Calculated properties

Crystal, Symmetry, System, Functional, Result, expt.
"SiC: 4H-SiC with 2 N and 1 Si added, structure e8b497", -, -, our DFT code (PBEsol), energy relative to the initial configuration -4.52 eV, -
Co2TiGe, Fm-3m, -, r²SCAN, formation energy per atom -0.5 eV/atom, "formation enthalpy -237.2 kJ/mol (powder, 298 K, high-temperature direct synthesis calorimetry)"
LaSi, "Cmcm, No. 63", -, r²SCAN, mass density 5.35 g cm⁻³; atomization energy per atom 5.11 eV/atom; electronic DOS g(EF) 0.462 per eV per atom, "LaSi (orthorhombic, Pnma): density 5.386 g/cm³ (X-ray density)"
ThCuSb2, P4/nmm, -, PBEsol, mass density 9.67 g cm⁻³; electronic DOS g(EF) 0.39 per eV per atom, -
Th2Ni3 (010), "Cmcm, No. 63", no spin, PBE, E_surf 0.9 J m⁻², -
In3SnI5, P-3m1, (20-21) surface, r2SCAN+rVV10, E_surf 0.1 J m⁻², -
HoOsIrP2 (001), "P4/nmm, No. 129", -, "learned potential, on a structure that it relaxed and DFT didn't", "MLIP adsorption energy of N (MLIP-relaxed structure, no DFT relaxation) 0.63 eV; MLIP adsorption energy of O (MLIP-relaxed structure, no DFT relaxation) 0.86 eV; MLIP-predicted adsorption energy difference (N minus O) at the MLIP-optimized geometry without DFT reoptimization -0.22 eV", -
Ca4P2O, I4/mmm, -, r²SCAN, net magnetic moment μ 0.0 μB/atom, -
SmCdSn, P63/mmc, -, r²SCAN, average volume per atom 26 Å^3/atom, -
Pd2B, Pnnm, -, PBE, average volume per atom 13 Å^3/atom, volume 12.47 Å³/atom (diffraction)
CaAgSi (010), "Imm2, No. 44", -, r²SCAN, E_surf 0.9 J m⁻², -
"GaAs with 40% GaSb, doped with 10^18.85 cm⁻³ Be, grown at 500 °C with anion share 0.5", -, -, VASP (PBEsol with hybrid band edges), log₁₀ of the free-hole density nh in cm⁻³ 18.85; log₁₀ of the charge carried by compensating defects in e per cm³ 13.09; supersaturation expressed as a chemical potential difference -0.172 eV, -
BaGdPt2, "Pmn21, No. 31", -, r²SCAN, formation energy per atom -1.0 eV/atom, -
Si2As2S, "Cc, No. 9", -, r2SCAN+rVV10, formation energy per atom -0.3 eV/atom, -
Mg4Rh2Pt, I4/mmm, -, r²SCAN, formation energy per atom -0.6 eV/atom, -
CoIrCl6, "F222, No. 22", -, r2SCAN+rVV10, net magnetic moment μ 0.0 μB/atom, -
tetragonal BaO2, I4/mmm, -, r2SCAN+rVV10, mass density 5.74 g cm⁻³; decomposition energy ΔEd (compound minus competing phases) -218 meV atom⁻¹; atomization energy per atom 4.81 eV/atom, density 5.43 g/cm³ (tetragonal)
Li-doped (10^17.3 cm⁻³) ZnTe alloyed with 40% MgTe and grown at 1000 °C with an anion share of 0.8, -, -, VASP (PBEsol with hybrid band edges), acceptor energy level 0.110 eV; supersaturation expressed as a chemical potential difference -0.884 eV, -
Mg2BeCl6 (2-1-12), "P-31m, No. 162", -, r2SCAN+rVV10, E_surf 0.2 J m⁻², -
Pb4OF6, "P-43m, No. 215", -, r²SCAN, average volume per atom 19 Å^3/atom, -
InO(NO3), "Pcca, No. 54", -, r2SCAN+rVV10, average volume per atom 11 Å^3/atom, -
LiCo(CO3)2, R-3, -, r²SCAN, fraction of the Wulff shape covered by the predominant {hkl} family 44 %; flatness of the crystal's equilibrium form 1.87; equilibrium crystal shape (ECS) elongation 1; E_f of a 5 nm nanoparticle -1.514 eV/atom, -
RePt3B (0001), "P-3m1, No. 164", -, r²SCAN, E_surf 1.6 J m⁻², -
BaY3In4, "P4/mmm, No. 123", -, PBE, mass density 6.11 g cm⁻³; atomization energy per atom 3.44 eV/atom; electronic DOS g(EF) 0.65 per eV per atom, -
"Si: the Si(001) surface with 3 N and 2 H added, structure 5b5701", -, -, our DFT code (PBEsol), energy relative to the initial configuration -0.54 eV, -
Rb2LiYCl6, I4/m, -, HSE06, calculated minimum direct energy gap 6.46 eV, -
NaYO2, "R-3m, No. 166", -, DD-r2SCANH with spin-orbit coupling, Eg^dir − Eg (DD-r2SCANH) 0.00 eV, -
Ta-doped MoS2 (10^19.42 cm⁻³) grown at 1100 °C with an anion share of 1, -, -, VASP (PBEsol with hybrid band edges), log₁₀ of the free-hole density nh in cm⁻³ 18.12; acceptor energy level 0.190 eV; log10 of the solubility limit in cm⁻³ 20.47; supersaturation expressed as a chemical potential difference -0.571 eV, -
Li2PbO3, "C2/c, No. 15", -, "a calculation of effective masses (r2SCAN on HSE06+D3's structure, without spin-orbit coupling)", average effective mass of holes 1.32 m_e; electron density-of-states effective mass 0.39 m_e; electron effective mass in the lightest direction 0.33 m_e; m*e along the heaviest axis 0.46 m_e; CB to CB+1 separation ΔE at the CBM k-point 3.91 eV; hole DOS mass 2.48 m_e, -
CaGaGeH (11-20), "P3m1, No. 156", -, r2SCAN+rVV10, E_surf 1.0 J m⁻², -
HgSeSO7, "P21, No. 4", -, HSE06+D3, formation energy per atom -0.8 eV/atom, -
La2YGaO6, "R-3, No. 148", -, r²SCAN, mass density 6.53 g cm⁻³; atomization energy per atom 6.49 eV/atom, -